First-principles data

Al2SiO5 in Cmcm by DFT (r2SCAN) => volume 9.2 Å³/atom; vs expt.: Al2SiO5 (P-1): volume = 9.13 Å³/atom (diffraction)
K2CuIrH6 in P-3m1, neutral Cu vacancy, 60-atom cell by hybrid DFT (HSE06) => calculated widest gap near the Fermi level 2.717 eV, calculated gap between filled and empty levels 0.374 eV, net spin moment of the cell 1 μB, largest spin moment on one atom 0.563 μB
double perovskite MgLa2GeO6, substitutional Cu impurity at the Mg site, 1 in 4 by hybrid DFT (HSE06) (remark: doubtful: it includes the strain energy of another functional's geometry) => substitution energy 4.95 eV
LaAgCu(110) slab in C2/m, monoclinic, 7.7 Å film by WC => work function 1.75 eV
Ca2Rh3PtSn4 in P-4m2, tetragonal, neutral Pt antisite on the Rh site (4-fold site), 30-atom cell, from the pure elements by DFT (r2SCAN) => defect formation energy -0.08 eV
La2Rh2Pd, (100)-oriented film, about 9 Å thick (on the ordered crystal's own axes) by PBEsol+U => work function 3.16 eV
La2Ir3PdAl4 in P-4m2, tetragonal, neutral Al antisite on the Pd site, 40-atom cell, from the pure elements by rev-vdW-DF2 (remark: doubtful: it includes the strain energy of another functional's geometry) => defect formation energy 1.26 eV
HfRu2FeC in P4/mmm, tetragonal, neutral Hf antisite on the Ru site, 30-atom cell by DFT-PBEsol => density of states within about 0.4 eV of the Fermi level 0.551 states/eV per atom
Ba3Cu4Sb4 in C2/m, monoclinic by DFT-PBEsol => elastic Debye temperature 237.7 K
D019 Ti3Al, substitutional Au impurity at the Ti site, 1 in 18 by DFT-PBEsol => substitution energy -0.21 eV
AgIn3P2Se2 in P-4m2, tetragonal, substitutional Te impurity at the P site, 1 in 8 by DFT-PBEsol => substitution energy 0.64 eV
Sn5Se6 in C2/m, (010) surface, 12.3 Å film by DFT (r2SCAN) => surface energy 0.39 J/m2
Ti4MoIr5 in P4/mmm, tetragonal by PET-OMAD-S (machine-learned potential) => energy of formation -0.70 eV/atom
Y6ZnGeN8 in P-42m, neutral Ge interstitial, 32-atom cell, from the pure elements by hybrid DFT (HSE06) (remark: doubtful: it includes the strain energy of another functional's geometry) => defect formation energy -0.05 eV
CoAsTe(001) slab in P213, cubic, 14.8 Å film by HISS => electron affinity 4.33 eV
NbTi2C3(11-20) slab in P-3m1, trigonal, 9.2 Å film by DFT (r2SCAN) => surface energy 3.70 J/m2
CaGeO3 perovskite in Pnma, orthorhombic, substitutional Sr impurity at the Ca site, 1 in 8 by hybrid DFT (HSE06) => calculated widest gap near the Fermi level 3.697 eV, calculated gap between filled and empty levels 3.697 eV
Ca2MoO5(100) slab in C2, monoclinic, 8.6 Å film by DFT (r2SCAN) => ionization energy 5.55 eV
vacancy-ordered double perovskite Rb2TiCl6 by DFT (r2SCAN) => shear modulus (Hill average) 8.43 GPa, Young's modulus (Hill average) 21.42 GPa, elastic constant C11 23.32 GPa, elastic constant C12 11.67 GPa, elastic constant C44 10.81 GPa, Poisson's ratio (Hill average) 0.270
MgTe2 in Pnnm, (010) surface, 17.6 Å film by hybrid DFT (HSE06) => mean distance to the nearest neighbour 2.797 Å, distance between the film's outermost nuclei 15.99 Å, shortest distance between two atoms 2.739 Å
SrPt3Ga4 in P4/mmm, tetragonal by HISS => elastic constant C33 140.6 GPa, elastic constant C44 26.03 GPa, Poisson's ratio (Hill average) 0.398
Y2GeCl2, Br substituting for Cl in a sheet, 1 in 14 by hybrid DFT (HSE06) => substitution energy 0.35 eV
TiMnRuSn(110) slab in F-43m, cubic, 6.5 Å film by PBEsol+DMFT => largest lasting moment of a d shell in the paramagnet 3.339 μB, largest instantaneous moment of a d shell 3.513 μB
La2Y2Ge2O(100) slab in I4/mmm, tetragonal, 11.3 Å film by r²SCAN+D3(BJ)-ATM => surface energy 1.20 J/m2